First-principles data

crystal & space group & theory & remark & result & expt. \\
\hline
bismuth & C2 & r²SCAN+rVV10 & - & magnetic moment 0.00 μ_B/atom & - \\
BaHgS2 & R-3m & r²SCAN+rVV10 & - & volume per atom 38.2 Å³ per atom & BaHgS2 (Pmc21): volume 27.86 Å³/atom (296 K, diffraction) \\
TlLaSe$_{2}$ & P$\bar{3}$m1 & HSE & - & calculated minimum direct band gap 2.51 eV; theoretical density 6.32 g/cm3 & - \\
VMnB$_{4}$ & P6/mmm & r²SCAN & - & enthalpy of formation -0.52 eV per atom & - \\
RbAuBrCl$_{2}$ & P4/m & r²SCAN+rVV10 & - & enthalpy of formation -1.15 eV per atom & - \\
platinum dibromide & C2/m & HSE06+D3 & - & magnetic moment 0.00 μ_B/atom & - \\
Mg$_{2}$ZnBeTe$_{4}$ & I$\bar{4}$ & r²SCAN+rVV10 & - & enthalpy of formation -0.74 eV per atom & - \\
Li$_{3}$Tc$_{2}$O$_{8}$ & R$\bar{3}$m & GGA-PBE & - & enthalpy of formation -1.67 eV per atom & - \\
Be$_{3}$ZrS$_{4}$ & P3m1 & r²SCAN & - & calculated bandgap energy 0.98 eV & - \\
Rb$_{2}$Ni$_{5}$Se$_{5}$ & I4/m & r²SCAN & the magnetic order is undecided & highest magnetic moment on any atom 0.95 μ_B; magnetization 0.26 T; absolute spin polarisation at the Fermi level 45 %; magnetic energy difference ΔE = E$_{other}$ − E$_{FM}$ (lowest-energy other order) 2 meV per magnetic atom & - \\
Cs$_{2}$LiF$_{3}$ & Cmcm & r²SCAN0 & - & volume per atom 21.2 Å³ per atom & - \\
magnesium iron hexahydride & Fm$\bar{3}$m & r²SCAN & - & enthalpy of formation -0.32 eV per atom & formation enthalpy -232.2 kJ/mol \\